formula  space group  case  measured  functional  remark  result
monoclinic NiRhHg3Mg  No. 12  under 4 GPa pressure  -  DFT-PBEsol  -  theoretical band gap Eg 0.0 eV
Zn2Hg2SeTe3  P3m1  -  -  SG4  -  mean atomic volume 30 Å3/atom
cubic CsAsN2  No. 227  -  -  N12-SX  -  mean atomic volume 17 Å3/atom
TaIrSi  F-43m  -  -  MN12-L  -  theoretical smallest direct gap 1.650 eV
C40 TaGe2  -  under 10 GPa pressure  TaGe2 (P6222) at ambient pressure: volume = 15.79 Å³/atom (diffraction)  HSE12s  -  mean atomic volume 15 Å3/atom
rhombohedral ZnMgSSe  No. 160  (10-10) biaxial strain, ε∥ = +3%, ε⊥ = 0  -  DFT-PBEsol  doubtful  relative permittivity εr (electronic contribution, averaged over directions) 5.625; orientationally averaged refractive index in the long-wavelength limit 2.372
monoclinic Au2RbCs3Sb2  No. 6  -  -  DFT-r2SCAN  -  mean atomic volume 42 Å3/atom
cubic AlZnPtRu  No. 216  -  -  N12  -  mean atomic volume 14 Å3/atom
trigonal Se  P3121  -0.8% biaxial strain in the (11-20) plane  unstrained Se (P3121): volume = 27.26 Å³/atom (diffraction)  r2SCAN+rVV10  -  mean atomic volume 27 Å3/atom
tetragonal ZnCuRu2  No. 99  -  -  DFT-HSE06  -  B0 193 GPa
1T-NiTe2  No. 164  -  bulk modulus = 53.3 GPa (synchrotron powder XRD at room temperature)  PET-OMAD-S (machine-learned potential)  -  B0 67 GPa
HfAuCu4  F-43m  -  -  DFT-PBEsol  -  D(E) averaged from about 0.2 eV below to about 0.2 eV above EF 0.526 states/eV per atom; isotropic shear modulus μ (Hill approximation) 78.64 GPa; Hill-averaged Young's modulus 205.6 GPa; single-crystal elastic constant C11 271.4 GPa; single-crystal elastic constant C12 130.8 GPa; single-crystal elastic constant C44 84.78 GPa